Task: estimate the HSE06@PBE result for K2 Nb1 O6 Ta1 (P4mm) (-1.5% uniaxial strain along [100]).
Answer: calculated minimum direct band gap 4.330 eV

Task: estimate the DFT (PBEsol) result for ordered InP0.5As0.5 (P-4m2) (+1.5% uniaxial strain along [001]).
Answer: frequency of the lowest Γ-point optical mode (negative values denote imaginary frequencies) 58.92 cm^-1

Task: estimate the DFT (PBEsol) result for Cd2 Mg2 S3 Se1 (P3m1) (on the lattice of Mg2Zn2S3Se).
Answer: mean nearest-neighbour (NN) spacing 2.397 angstrom and mean distance between the cadmium site and the 4 closest atoms 2.460 angstrom

Task: estimate the DFT (PBE) result for Cu3Au-type PtNi3 (on the lattice of PtCu3).
Answer: net spin moment 0.64 Bohr magnetons per atom
When unstrained PtNi3 (Cu3Au type (L1_2), ordered, Pm-3m) is measured, the saturation moment per atom is 0.38 μB (annealed, ordered; extrapolated to 0 K).

Q: What does DFT (PBE) give for rock-salt lead telluride (Fm-3m)?
A: The longitudinal sound velocity vl (polycrystalline) is 3.006 km/s, the transverse sound velocity vt of the polycrystalline aggregate is 1.757 km/s and the Debye temperature ΘD from the average sound velocity is 177.0 K.
As measured, it has a longitudinal speed of sound of 2900 m/s (NaCl type), a transverse speed of sound of 1610 m/s (rock-salt, ultrasonic) and a Debye temperature of 136 K (from elastic constants, ultrasonic wave velocity).

Task: estimate the DFT (PBE) result for Co7 Mo3 Ti3 (R3m) (+1.5% biaxial strain in the (11-20) plane).
Answer: D(E) averaged from about 0.4 eV below to about 0.4 eV above EF 1.236 states/eV per atom

Task: estimate the DFT (PBE) result for ScTaO4 (I41md).
Answer: directionally averaged hole effective mass (harmonic mean) 2.286 m_0

Q: What does DFT (PBEsol) give for Se2 Te1 Y2 (I-4m2)?
A: The V/N is 32.9 A^3/atom.

Q: What does DFT (PBE) give for Al1 Ga2 N3 (Cc) (-1% biaxial strain in the (001) plane)?
A: The unit cell dimension a is 5.455 angstrom, the lattice parameter b is 9.447 angstrom, the length of lattice vector c is 5.524 angstrom, the ρ is 5.151 g/cm³, the mean nearest-neighbour (NN) spacing is 1.911 angstrom and the shortest Al–neighbor distance in the first coordination shell is 1.887 angstrom.

Task: estimate the DFT (PBEsol) result for hafnium silicate (P-3m1).
Answer: V/N 22.3 A^3/atom
Experiment gives HfSiO4 (I41/amd) a volume of 10.73 Å³/atom (diffraction).

Task: estimate the DFT (PBEsol) result for Hf2Zr5CN6 (Cm) (+2.4% biaxial strain in the (001) plane).
Answer: V/N 12.2 A^3/atom

Q: What does rev-vdW-DF2 give for S3 Se1 Ti1 Zr1 (P3m1) (-1% uniaxial strain along [11-20])?
A: The D(E) averaged from about 0.2 eV below to about 0.2 eV above EF is 0.200 states/eV per atom, the energy difference ΔE with respect to the unstrained lattice is 0.892 meV per atom and the uniaxial stress σ (positive in tension) is -1.180 GPa.

Task: estimate the rSCAN result for ordered Hg0.5Mg0.5S (P3m1).
Answer: V/N 24.4 A^3/atom

Task: estimate the PW91 result for rock-salt yttrium antimonide (remark: without LO-TO splitting).
Answer: top zone-centre optical mode 159 cm^-1

Task: estimate the PBE+U result for Cd1 Co1 F6 Rb2 (Cmmm).
Answer: net spin moment 0.30 Bohr magnetons per atom

Task: estimate the WC result for Co1 Fe1 Ni1 (P2/m).
Answer: net spin moment 1.63 Bohr magnetons per atom
Measurements on Fe0.333Co0.333Ni0.333 (alloy, Fm-3m) find a saturation moment per atom of 1.702 μB (5 K, SQUID magnetometry).

Q: What does PET-MAD-S 1.6 (machine-learned potential) give for zinc-blende aluminum arsenide (at 1 GPa)?
A: The V/N is 22.6 A^3/atom.
When AlAs (F-43m) at ambient pressure is measured, the volume is 22.67 Å³/atom (diffraction).

Task: estimate the DFT (PBE) result for N2 O1 Zr2 (I4/mmm).
Answer: K0 149 GPa

Task: estimate the DFT (PBE) result for La1 Nb1 O8 Si2 (I-4m2) (+0.8% biaxial strain in the (100) plane) (remark: doubtful: the k-points may have missed a band edge, or a crossing of bands).
Answer: conduction-band effective mass 3.65 m_0

Task: estimate the DFT (PBEsol) result for Co5 Fe9 Ni2 (P4/mmm) (-1.2% uniaxial strain along [100]).
Answer: V/N 11.0 A^3/atom

Task: estimate the DFT (PBE) result for Fe2 Hf1 O6 Pb1 (R32) (remark: not the ground state).
Answer: net spin moment 0.68 Bohr magnetons per atom

Task: estimate the PET-OMAD-S+D3(BJ) (machine-learned potential) result for Ca1 Cd1 F4 (P4/mmm) (+1.6% biaxial strain in the (100) plane, other dimensions held) (remark: without LO-TO splitting).
Answer: top zone-centre optical mode 375 cm^-1

Q: What does DFT (PBE) give for B2 Fe1 Ni1 (Amm2) (+1.5% uniaxial strain along [100])?
A: The net spin moment is 0.28 Bohr magnetons per atom.

Q: What does DFT (r2SCAN) give for HfZrSe4 (Cmmm) (on the lattice of HfVSe4)?
A: The calculated band gap is 0.00 eV.